Computed values

Ti₇Au (P4/mmm) / DFT (PBEsol) / mean density of states in a window of roughly ±0.2 eV centred on E_F 1.722 states/eV per atom / G_H 24.60 GPa / VRH Young's modulus 69.29 GPa / c11 175.7 GPa / c12 100.6 GPa / c13 114.1 GPa
ScBa₂TaO₆ (Amm2) / TASK (remark: doubtful) / orientationally averaged effective hole mass (harmonic average) 1.705 m_0
CdHg₂ZnTe₄ (P4̄m2) / HISS+SOC / calculated E_gap 0.83 eV
Mn3Pt2 (P4/mmm) / OFR2 (remark: not the ground state; doubtful) / mean density of states in a window of roughly ±0.2 eV centred on E_F 0.617 states/eV per atom / spin polarisation near the Fermi level 16.20 % / largest on-site spin moment 3.829 μB
Y₂PdAg (Fm3̄m) / vdW-DF2 / mean density of states in a window of roughly ±0.2 eV centred on E_F 0.789 states/eV per atom / ⟨v_F⟩ 4.915 10⁵ m/s
InGa2Al3Sb6 (P3m1), at 4 GPa / r2SCAN meta-GGA / cell volume per atom 28.3 A^3/atom
hexagonal-diamond germanium, ε_[11̄00] = -1%, uniaxial / optB88-vdW / cell volume per atom 24.2 A^3/atom; vs experiment: unstrained Ge (Fd-3m): volume 22.63 Å³/atom (298 K, diffraction)
Cd₃Hg₂ZnS₆ (P3m1) / PET-OMAD-S (machine-learned potential) / cell volume per atom 24.0 A^3/atom
La6Zn4AlGa (I4/mmm) / r2SCAN+SOC / mean density of states in a window of roughly ±0.4 eV centred on E_F 0.870 states/eV per atom
Y2ScInN4 (P4mm), +1% biaxial strain in the (001) plane / SCAN / cell volume per atom 13.6 A^3/atom
Sc₃Co₆Cd₂In (C2/m) / PET-OMat-S (machine-learned potential) / ΔE_f -0.08 eV/atom
ZrSi3C4 (P-4m2) / SevenNet-0 (machine-learned potential) (remark: doubtful: the cell is unstable against strain in DFT) / c44 57.26 GPa / ν (Hill average) 0.346 / longitudinal sound velocity v_l (polycrystalline) 8.533 km/s / transverse sound velocity v_t of the polycrystalline aggregate 4.144 km/s / elastic Debye temperature θ_D 608.2 K
BaCaV₂Ni₂Sb₄ (C222) / r2SCAN meta-GGA / cell volume per atom 23.9 A^3/atom
K₃NaSiCN₄ (Cm) / r2SCAN meta-GGA / ΔE_f -0.38 eV/atom
Zr₂NbMoC₃ (R3m) / r2SCAN meta-GGA / ΔE_f -0.61 eV/atom
CrMn₂Ni (Fm3̄m), biaxial ε_∥ = +1.2%, (001) plane / optPBE-vdW (remark: doubtful) / mean density of states in a window of roughly ±0.2 eV centred on E_F 1.176 states/eV per atom / ⟨v_F⟩ 2.068 10⁵ m/s / spin polarisation near the Fermi level -44.46 % / largest on-site spin moment 2.660 μB / elastic strain energy 0.451 meV/atom / average in-plane stress (tensile positive) 0.868 GPa